[DFT (r2SCAN)] Ni2Si in #189: mean atomic volume = 10.7 A^3/atom; vs observed: Ni2Si (P63/mmc): volume 10.22 Å³/atom (diffraction)
[DFT (r2SCAN)] TiO2 in #60: mean atomic volume = 10.4 A^3/atom; vs observed: TiO2 (P42/mnm): volume 10.41 Å³/atom (diffraction)
[DFT (r2SCAN)] Ru2Rh3 in #164: mean atomic volume = 13.7 A^3/atom
[DFT (r2SCAN)] Ca3Hf5O3N5 in #123: mean atomic volume = 12.2 A^3/atom
[r2SCANh] Sr2SnGe3(PO4)6 in #2: mean atomic volume = 12.6 A^3/atom
[r2SCAN+rVV10] KYZn4P4 in #164: mean atomic volume = 20.0 A^3/atom
[hybrid DFT (HSE06)] stishovite (SiO2) in #136: mean atomic volume = 7.8 A^3/atom; vs observed: volume 7.77 Å³/atom (300 K, diffraction)
[DFT (r2SCAN)] VP2O7 in #24: mean atomic volume = 12.8 A^3/atom; vs observed: VP2O7 (P21): volume 12.38 Å³/atom (diffraction)
[hybrid DFT (HSE06)] Ca2Zr3O8 in #2: mean atomic volume = 13.4 A^3/atom
[hybrid DFT (HSE06)] Lu2Ge2O7 in #12: mean atomic volume = 13.7 A^3/atom; vs observed: Lu2Ge2O7 (P41212): volume 12.43 Å³/atom (diffraction)
[DFT (r2SCAN)] Ca2ThO3 in P63/mmc: mean atomic volume = 15.1 A^3/atom
[DFT (r2SCAN)] CsLa5Ni12Ge12 in #13: mean atomic volume = 18.5 A^3/atom